Simulation summary

According to PBEsol, the (10$\bar{1}$1) surface of AlB2-type hafnium diboride (t$_{film}$ = 19.2 Å) has a work function of 4.4 eV. In experiments on HfB2 (P6/mmm), the work function is 3.85 eV. According to PBEsol, Pt3Ag in I4/mmm has a density of states within about 0.4 eV of the Fermi level of 1.099 states/eV per atom. At the r2SCAN level, the (0 1 0) surface of HfZr$_{3}$Nb intermetallic in No. 2 (t$_{film}$ = 21.0 Å) shows a density of states within about 0.2 eV of the Fermi level of 1.212 states/eV per atom. According to PBEsol, rubidium lithium lead chloride (RbLiPbCl$_{6}$) in No. 149 has an energy of formation of -1.3 eV per atom. At the rSCAN level, substitutional sulfur on the tellurium site (S$_{\mathrm{Te}}$) in Cd$_{2}$HgSe$_{2}$Te in No. 156 (sublattice concentration 1/4) (remark: doubtful: it includes the strain energy of another functional's geometry) shows a substitution energy of -0.2 eV. At the r2SCAN level, CuAu-type NbIr shows a density of states within about 0.4 eV of the Fermi level of 0.794 states/eV per atom. At the HSE06 level, substitutional lead on the tin site (Pb$_{\mathrm{Sn}}$) in Pd$_{9}$Sn$_{2}$Bi intermetallic in No. 123 (sublattice concentration 1/4) shows a substitution energy of 0.8 eV. According to r2SCAN+D3(BJ), a sheet of VSe2H in R3m (1 layer) has an ionization potential of 6.1 eV. At the HSE06+D3 level, a sheet of SiTe (silicon monotelluride) in No. 36 (3-layer) shows a calculated smallest direct gap of 1.129 eV. At the B1WC level, CoCrO$_{4}$ (cobalt chromate) in No. 15 shows a calculated widest gap near the Fermi level of 1.401 eV, a calculated gap between filled and empty levels of 1.401 eV and a largest spin moment on one atom of 2.630 μB. According to r2SCAN, Pt$_{2}$NiCuAl$_{4}$ intermetallic in No. 99 has a volume of 13 Å³ per atom. According to HISS, Ag$_{3}$PS$_{4}$ (silver thiophosphate) in No. 31 has a calculated widest gap near the Fermi level of 2.818 eV and a calculated gap between filled and empty levels of 2.818 eV. Experiment gives it a band gap of 2.43 eV (powder, diffuse reflectance). According to r2SCAN, a (110) film of Ti$_{2}$MoAl intermetallic (about 14 Å thick, with tungsten in place of the outermost titanium) has a density of states within about 0.2 eV of the Fermi level of 0.633 states/eV per atom. At the r2SCAN+rVV10 level, substitutional cobalt on the magnesium site (Co$_{\mathrm{Mg}}$) in Mg$_{3}$N$_{2}$ (magnesium nitride) in No. 206 (sublattice concentration 1/24) shows a substitution energy of 2.4 eV. At the SevenNet-0 (machine-learned potential) level, the (1 1 0) surface of InAl$_{5}$ intermetallic in No. 123 (t$_{film}$ = 4.2 Å) shows a surface energy of 0.7 J/m². According to HSE06, the (1 1 0) surface of Hf$_{2}$MoRu intermetallic in No. 123 (t$_{film}$ = 6.8 Å) (remark: doubtful: it includes the strain energy of another functional's geometry) has a surface energy of 2.5 J/m². According to optPBE-vdW, a neutral vacant nitrogen site (Va$_{\mathrm{N}}$) (next to 2 Ta) in La$_{2}$TaN$_{3}$O in No. 71 (cell size N$_{atoms}$ = 35) (remark: doubtful) has a net spin moment of the cell of 0.006 μB and a largest spin moment on one atom of 0.001 μB. At the LDA level, substitutional phosphorus on the nitrogen site (P$_{\mathrm{N}}$) in rubidium vanadium nitride (RbVN$_{2}$) in No. 227 (sublattice concentration 1/16) (remark: doubtful: it includes the strain energy of another functional's geometry) shows a substitution energy of 2.1 eV. At the SevenNet-l3i5 (machine-learned potential) level, cobalt nickel germanide (CoNiGe$_{2}$) in No. 31 shows an energy of formation of -0.3 eV per atom. According to MACE-MPA-0 (machine-learned potential), yttrium lutetium aluminum nitride (YLu$_{2}$AlN) in No. 123 has a volume of 21 Å³ per atom. At the r2SCAN level, substitutional phosphorus on the oxygen site (P$_{\mathrm{O}}$) (site 2 of 2) in calcium nickel oxide (CaNi$_{4}$O$_{8}$) in No. 166 (P doping level: 12.5%) shows a lattice constant a of 5.742 Å, a mean distance from the doped site to its 3 nearest neighbours of 2.187 Å and a change in volume per atom of 1.366 %. At the r2SCAN level, the (1 0 1) surface of Hf$_{4}$InSn intermetallic in No. 124 (t$_{film}$ = 8.6 Å) shows a work function of 3.8 eV. At the r2SCAN+D3(BJ)-ATM level, the (10-11) surface of Ti4In3 in P63/m (7.8 Å film) shows a density of states within about 0.2 eV of the Fermi level of 1.110 states/eV per atom. At the PBEsol level, the (11$\bar{2}$0) surface of Co$_{4}$Cu$_{3}$ intermetallic in No. 166 (t$_{film}$ = 3.7 Å) shows a net moment of 1.0 μB per atom. According to r2SCAN, the (0 0 1) surface of CdO (cadmium oxide) in No. 225 (t$_{film}$ = 7.1 Å) has an electron affinity of 4.7 eV. At the TPSS level, the rubidium potassium chloride RbK₂Cl₃ in Immm, no. 71 (remark: doubtful: it includes the strain energy of another functional's geometry) shows an energy of formation of -2.0 eV per atom. At the SCAN+rVV10 level, NiAs-type PtSn in No. 194 shows a density of states within about 0.4 eV of the Fermi level of 0.359 states/eV per atom. According to PBEsol, a neutral ruthenium antisite on the copper site (Ru$_{\mathrm{Cu}}$) in barium ruthenium copper oxide (Ba$_{3}$RuCu$_{2}$O$_{9}$) in No. 164 (30-atom cell, chemical potentials of the pure elements) (remark: doubtful) has a defect formation energy of -2.8 eV. At the PBEsol level, titanium indium nitride (Ti$_{2}$InN) in No. 160 shows a density of states within about 0.2 eV of the Fermi level of 0.560 states/eV per atom and a mean Fermi velocity of 2.732 10⁵ m/s. According to PBEsol, the (0 1 0) surface of zirconium iron silicide (Zr$_{2}$FeSi$_{2}$) in No. 12 (t$_{film}$ = 7.7 Å) has a density of states within about 0.2 eV of the Fermi level of 0.852 states/eV per atom, a spin polarisation near the Fermi level of -3.17 % and a largest spin moment on one atom of 1.760 μB. At the MGGAC level, the (11-20) surface of CsYSnCl6 in P312 (10.8 Å film) shows an electron affinity of 2.5 eV. According to rMS-RPBEl, the (100) surface of Cs2SnBrI3 in Immm (11.5 Å film) has an ionization potential of 4.5 eV.